Simulation summary

When HfCrN2 (hafnium chromium nitride) (P-3m1) is calculated with GGA-PBEsol, the atomic volume is 10 A^3/atom.

We ran GGA-PBEsol on Nb4CrN5 (I4/mmm) (remark: not the ground state) and found that its atomic volume is 10 A^3/atom.

When Ba2ZrTiO6 (barium zirconium titanium oxide) (P4/mmm) (-0.5% uniaxial strain along [001]) is calculated with PET-OMat-S+D3(BJ) (machine-learned potential), the atomic volume is 14 A^3/atom.

In the lab, La2O3 (Ia-3) at ambient pressure shows a volume of 18.62 Å³/atom (diffraction). When A-type lanthanum sesquioxide (at 3 GPa) is calculated with GGA-PBEsol, the atomic volume is 16 A^3/atom.

Measurements on ZnS (P63mc) find a volume of 19.81 Å³/atom (diffraction). When zinc monosulfide (P3m1) is calculated with PET-OMAD-S+D3(BJ) (machine-learned potential), the atomic volume is 19 A^3/atom.

As measured, unstrained Sb2SeTe2 (R-3m) has a volume of 30.32 Å³/atom (302 K, diffraction). We ran PBE+D3(BJ) on Sb2SeTe2 (R3m) (+1.6% biaxial strain in the (0001) plane) and found that its atomic volume is 30 A^3/atom.

When Pd2In3 (P-3m1) is calculated with GGA-PBE, the atomic volume is 21 A^3/atom.

We ran MACE-MPA-0 (machine-learned potential) on CuInGaO4 (copper indium gallium oxide) (Imma) and found that its atomic volume is 12 A^3/atom.